DFT results

hexagonal WC in P-6m2 by DFT-HSE06 -> calculated band gap 0.00 eV; vs measured: band gap = 0 eV (a metal, no gap)
GaAlN2 in P-4m2, +1.6% biaxial strain in the (001) plane by DFT-HSE06 -> calculated band gap 3.98 eV
CuAgAl2C2O2Cl8 in P1, no. 1, +1.5% uniaxial strain parallel to [010] by HSE06+D3(BJ) -> calculated band gap 5.43 eV
In2Ga2As3P in C2, no. 5 by r2SCAN+D3(BJ) -> calculated band gap 0.80 eV
HfSnTiSe6 in Cm, no. 8 by r2SCAN+rVV10 -> calculated band gap 0.38 eV
TaNi3Al2 in P4/mmm by DFT-r2SCAN -> calculated band gap 0.00 eV
Nb3Cu2Al in P4/mmm, no. 123 by DFT-HSE06 -> calculated band gap 0.00 eV
SnSi7 in I-42m, no. 121 by HSE03 -> calculated band gap 0.87 eV
TaNbV2O10 in Amm2 by DFT-HSE06 -> calculated band gap 2.88 eV
NaTaO3 in Cmmm, no. 65 by DFT-PBEsol -> calculated band gap 2.31 eV; vs measured: NaTaO3 (perovskite): band gap = 4.0 eV (undoped photocatalyst)
SbVO4 in C2, no. 5 by DFT-r2SCAN -> calculated band gap 2.56 eV
MgSc3Ir2 in P4/mmm, no. 123 by OFR2 -> calculated band gap 0.00 eV
monoclinic Cu2SiS3, +3.6% uniaxial strain parallel to [001] by PBE0 -> calculated band gap 2.91 eV; vs measured: unstrained Cu2SiS3 (Cc): band gap = 2.56 eV (powder)
Sc4As3S in Cmmm by HISS -> calculated band gap 0.00 eV
LaAuO2 in R-3m, +0.5% biaxial strain in the (0001) plane by DD-r2SCANH -> calculated band gap 4.42 eV
HfIr3 in Pm-3m by HSE12s -> calculated band gap 0.00 eV
MnV3P2 in I4mm, no. 107 by DFT-r2SCAN -> calculated band gap 0.00 eV
TaPt5 in C2/m, no. 12 by DFT-HSE06 -> calculated band gap 0.00 eV
HgI2 in Cmc21, no. 36, under an applied pressure of 0.5 GPa by HSE06+D3 -> calculated band gap 2.99 eV; vs measured: HgI2 (β, Cmc21) at ambient pressure: band gap = 2.39 eV
TaNbCN in R3m, no. 160 by HISS -> calculated band gap 0.00 eV
MgZr2Sn in I4/mmm by DFT-r2SCAN -> calculated band gap 0.00 eV
Li4AgCl5 in R3m, no. 160, under uniaxial strain of +2% in the [1-100] direction, other dimensions fixed by r2SCAN+D4 -> calculated band gap 3.20 eV
Ba2PdSe in R-3m, no. 166 by DFT-HSE06 -> calculated band gap 1.18 eV
Mg3SSe2 in Immm, no. 71, under biaxial strain of +1% in the (001) plane by DFT-PBEsol -> calculated band gap 1.98 eV